Computed values

Calculations on KLi2AcBi2 (space group P-3m1) with r2SCAN-L yield a calculated band gap of 0.84 eV.
With DFT-HSE06, we obtain for the (010) face of RbVO3 (rubidium metavanadate) (space group Pbcm) (film 11.3 angstroms in thickness) (remark: doubtful: the run may have ended in a false, metastable or unconverged electronic or spin state) a calculated band gap of 4.57 eV. Experiment gives bulk RbVO3 (Pbcm) a band gap of 3.1 eV (powder, 295 K, diffuse reflectance).
With DFT-PBEsol, we obtain for the Hf4CuP (101) surface (space group P4/mcc) (film 4.0 angstroms in thickness) a calculated band gap of 0.00 eV.
Calculations on Hf4IrAu (space group P4/mmm) with DFT-PBEsol yield a calculated band gap of 0.00 eV.
With HSE12s+SOC, we obtain for SrGaAlS4 (space group P4/nbm) a calculated band gap of 3.80 eV.
With DFT-HSE06, we obtain for the RuNi2Cu2Al5 (110) surface (space group P4/mmm) (film 4.2 angstroms in thickness) a calculated band gap of 0.00 eV.
With DFT-HSE06, we obtain for LaBiTe (space group Pnma) a calculated band gap of 0.49 eV.
With BEEF-vdW, we obtain for ordered Sc8Se0.5S0.5 (space group P-62m) a calculated band gap of 0.00 eV.
With DFT-HSE06, we obtain for NbIrCo (space group Cmcm) a calculated band gap of 0.00 eV.
With DFT-r2SCAN, we obtain for Cs4IrS2O2 (space group P-1) a calculated band gap of 0.30 eV.
Calculations on a film, in (001) orientation, of Ir2NiGe4 (thickness t ≈ 11 Å (ordered-cell indices), Ru substitution at the outermost Ir sites) with HISS yield a calculated band gap of 0.00 eV.
Calculations on the corundum-type vanadium(III) oxide (11-20) surface (film 7.2 angstroms in thickness) with r2SCAN+D3(BJ) yield a calculated band gap of 0.00 eV. Experiment gives bulk V2O3 (C2/c) a band gap of 0.6 eV (at an unstated temperature).
With r2SCAN+SOC, we obtain for the (010) surface of Sr2Au2Sb (space group Immm) (9.9 Å film) a calculated band gap of 0.00 eV.
With DFT (LDA), we obtain for MgTaIr2 (space group P4/mmm) a calculated band gap of 0.00 eV.
With TM, we obtain for Cs2PtF6 (cesium hexafluoroplatinate(IV)) (space group P-3m1) a calculated band gap of 2.98 eV.
With vdW-DF-cx, we obtain for BaAuFeF6 (space group C2) a calculated band gap of 0.74 eV.
With MGGAC, we obtain for the (010) surface of CsBr3 (space group Pnma) (13.1 Å film) a calculated band gap of 3.00 eV.
With MN12-SX, we obtain for Cs3GaAs2 (space group C2/c) a calculated band gap of 1.08 eV.
With DFT-r2SCAN, we obtain for the Co4Ni (001) surface (space group Immm) (film 18.3 angstroms in thickness) a calculated band gap of 0.00 eV.
With DFT-HSE06, we obtain for Ca3NiAl3Si2 (space group P-62m) a calculated band gap of 0.00 eV.
With DFT-HSE06, we obtain for the Nb6VPt (100) surface (space group I4/mmm) (film 6.8 angstroms in thickness) a calculated band gap of 0.00 eV.
With r2SCAN0, we obtain for Cu2CdSiSe2Te2 (space group P1) a calculated band gap of 2.28 eV.
With DFT-HSE06, we obtain for the MnFe4PtNi4 (110) surface (space group P4mm) (film 7.2 angstroms in thickness) a calculated band gap of 0.00 eV.
With r2SCAN+SOC, we obtain for Pd2Au3Sn2 (space group C2/m) a calculated band gap of 0.00 eV.
With DFT-HSE06, we obtain for the (001) surface of Mn6Co5Pt (space group Immm) (6.1 Å film) a calculated band gap of 0.00 eV.
Calculations on the Ta4W4Mo3 (110) surface (space group C2/m) (film 8.9 angstroms in thickness) with DFT-HSE06 yield a calculated band gap of 0.00 eV.
With HISS, we obtain for a sheet of HfZrTi2S8 (space group C2/m) (1 layer) a calculated band gap of 1.63 eV.
Calculations on Sb2SSeTe (space group Cm) with r2SCAN+D4 yield a calculated band gap of 0.32 eV.
With r2SCAN+D3(BJ)-ATM, we obtain for KNaPH (space group P3m1) a calculated band gap of 1.64 eV.
With HSEsol+SOC, we obtain for the (010) surface of LuYO4 (space group Cm) (9.1 Å film) a calculated band gap of 3.84 eV.
Calculations on the (100) surface of V5Pd (space group C2/m) (13.3 Å film) with DFT-HSE06 yield a calculated band gap of 0.00 eV.
With rVV10, we obtain for a nanosheet of VSe2H (space group R3m) (5-layer stack) a calculated band gap of 0.83 eV.